Simulation summary

| compound | symmetry | experiment | theory | result |
|---|---|---|---|---|
| Al₅Sc₂Zr | I4/mmm | - | DFT (r2SCAN) | spontaneous magnetization 0.050 T; electron spin polarisation at εF 24 % |
| Bi₄Rh₄Sr₃ | I4̄3m | - | r2SCAN+rVV10 | spontaneous magnetization 0.081 T; electron spin polarisation at εF 80 % |
| Ag₂CoSc₆ | Amm2 | - | DFT (r2SCAN) | spontaneous magnetization 0.12 T; electron spin polarisation at εF 8 % |
| CeRhIn | P-62m | - | DFT (r2SCAN) | spontaneous magnetization 0.16 T; electron spin polarisation at εF 52 % |
| CaGaY | Cmcm | - | DFT (r2SCAN) | spontaneous magnetization 0.027 T; electron spin polarisation at εF 50 % |
| lacunar spinel GaSe₈V₄ | F4̄3m | GaSe8V4 (rhombohedral distorted lacunar spinel, R3m): saturation moment per atom = 0.06538 μB (1.8 K, SQUID magnetometry) | DFT (r2SCAN) | spontaneous magnetization 0.22 T; electron spin polarisation at εF -74 % |
| Cl₇IPu₃ | P3m1 | - | r2SCAN+rVV10 | spontaneous magnetization 0.48 T; electron spin polarisation at εF 100 % |
| Y5Al2Te | I4/mcm | - | DFT (r2SCAN) | spontaneous magnetization 0.16 T; electron spin polarisation at εF 61 % |
| FePtV₆ | Amm2 | - | DFT (r2SCAN) | spontaneous magnetization 0.16 T; electron spin polarisation at εF 15 % |
| O₉Pu₂Rb₃Sr | Cm | - | r2SCAN+U | spontaneous magnetization 0.046 T |
| TiNiPtGa | I-4m2 | - | DFT (r2SCAN) | spontaneous magnetization 0.21 T; electron spin polarisation at εF 16 % |
| B₂Fe₂Sc | I4/mmm | - | DFT (r2SCAN) | spontaneous magnetization 0.77 T; electron spin polarisation at εF 32 % |